Computed values

B2NP in P-4m2 / PET-OMAD-S (machine-learned potential) / elastic stiffness constant C$_{44}$: 228.2 GPa
LaTiPb in #194 / MACE-MPA-0 (machine-learned potential) / elastic stiffness constant C$_{44}$: 34.19 GPa / Voigt-Reuss-Hill Poisson ratio ν$_{VRH}$: 0.266 / polycrystalline P-wave velocity: 3.280 km/s / polycrystalline shear wave velocity: 1.851 km/s / θ$_{D}$^el: 207.4 K
TiNbMo$_{2}$ in #225 / DFT (r2SCAN) / elastic stiffness constant C$_{44}$: 23.03 GPa / Voigt-Reuss-Hill Poisson ratio ν$_{VRH}$: 0.414 / polycrystalline P-wave velocity: 5.402 km/s / polycrystalline shear wave velocity: 2.066 km/s / θ$_{D}$^el: 275.8 K
NaFe$_{4}$BiO$_{8}$ in #160 / SevenNet-0 (machine-learned potential) (remark: not the ground state) / elastic stiffness constant C$_{44}$: 16.68 GPa / Voigt-Reuss-Hill Poisson ratio ν$_{VRH}$: 0.366 / polycrystalline P-wave velocity: 4.789 km/s / polycrystalline shear wave velocity: 2.203 km/s / θ$_{D}$^el: 318.6 K
ScLuO3 in R-3c / DFT-PBEsol / elastic stiffness constant C$_{44}$: 55.96 GPa
SnSi2Ge3 in I-4m2 / GFN1-xTB (tight binding) / elastic stiffness constant C$_{44}$: 35.73 GPa / Voigt-Reuss-Hill Poisson ratio ν$_{VRH}$: 0.312 / empirical Vickers hardness estimate: 4.759 GPa / polycrystalline P-wave velocity: 5.098 km/s / polycrystalline shear wave velocity: 2.667 km/s / θ$_{D}$^el: 305.7 K
litharge-type tin(II) oxide / optB88-vdW / elastic stiffness constant C$_{44}$: 20.95 GPa / Voigt-Reuss-Hill Poisson ratio ν$_{VRH}$: 0.263
wurtzite beryllium monosulfide / PET-MAD-S 1.6 (machine-learned potential) / elastic stiffness constant C$_{44}$: 53.17 GPa
fcc gold / DFT-PBE / elastic stiffness constant C$_{44}$: 26.57 GPa / Voigt-Reuss-Hill Poisson ratio ν$_{VRH}$: 0.436 / polycrystalline P-wave velocity: 3.010 km/s / polycrystalline shear wave velocity: 1.011 km/s / θ$_{D}$^el: 130.8 K [lab value: C44 = 42.4 GPa (cubic, single crystal, 298 K, adiabatic), Poisson's ratio = 0.44 (polycrystal, 295 K), longitudinal speed of sound = 3200 m/s (typical value), transverse speed of sound = 1.2 km/s (approximate), Debye temperature = 165 K (fcc)]
Hf$_{2}$VO$_{6}$ in #164 / PET-OMat-S (machine-learned potential) / elastic stiffness constant C$_{44}$: 175.0 GPa / Voigt-Reuss-Hill Poisson ratio ν$_{VRH}$: 0.298 / polycrystalline P-wave velocity: 6.664 km/s / polycrystalline shear wave velocity: 3.574 km/s / θ$_{D}$^el: 544.9 K
bismuth antimonide (BiSb) in #160 / DFT-PBE / elastic stiffness constant C$_{44}$: 15.22 GPa
Na$_{4}$PtO$_{4}$ in #87 / MACE-MPA-0 (machine-learned potential) / elastic stiffness constant C$_{44}$: 13.95 GPa / Voigt-Reuss-Hill Poisson ratio ν$_{VRH}$: 0.305 / polycrystalline P-wave velocity: 3.617 km/s / polycrystalline shear wave velocity: 1.916 km/s / θ$_{D}$^el: 265.5 K